{"formula": "zincblende mercury(II) telluride", "case": "with the lattice vectors of CdTe", "xc": "CHGNet 0.3.0 (machine-learned potential)", "shear modulus (VRH average) [GPa]": 0.79, "Young's modulus E in the Hill approximation [GPa]": 2.35, "c11 [GPa]": 29.37, "c12 [GPa]": 28.06, "c44 [GPa]": 0.90, "Poisson's ratio from the Hill-averaged bulk and shear moduli": 0.486, "expt.": "unstrained HgTe (F-43m): shear modulus = 14.7 GPa, Young's modulus = 39.4 GPa (290 K, Hill average from single-crystal stiffnesses), C44 = 21.16 GPa (single crystal, 290 K, ultrasonic), Poisson's ratio = 0.344 (isotropic average of measured elastic constants); unstrained HgTe (zinc blende, F-43m): C12 = 36.6 GPa (300 K); unstrained HgTe (zincblende, F-43m): C11 = 54.8 GPa (290 K)"}
{"formula": "CdHg2Zn3Se6", "sg": "Cm", "xc": "Stillinger-Weber (force field)", "shear modulus (VRH average) [GPa]": 25.90, "Young's modulus E in the Hill approximation [GPa]": 68.04, "Poisson's ratio from the Hill-averaged bulk and shear moduli": 0.313, "polycrystalline longitudinal sound velocity [km/s]": 3.833, "speed of sound (shear waves, polycrystal) [km/s]": 1.998, "Debye temperature from elastic constants [K]": 226.9}
{"formula": "La2MnTi3O10", "sg": "I-4m2", "xc": "SevenNet-0 (machine-learned potential)", "shear modulus (VRH average) [GPa]": 56.84, "Young's modulus E in the Hill approximation [GPa]": 149.0, "c11 [GPa]": 270.4, "c12 [GPa]": 86.56, "c13 [GPa]": 102.0, "c33 [GPa]": 131.0}
{"formula": "InScN2", "sg": "P3m1", "case": "with the lattice vectors of InGaN2", "xc": "PBEsol", "shear modulus (VRH average) [GPa]": 35.47, "Young's modulus E in the Hill approximation [GPa]": 100.8, "c11 [GPa]": 282.3, "c12 [GPa]": 199.4, "c13 [GPa]": 177.2}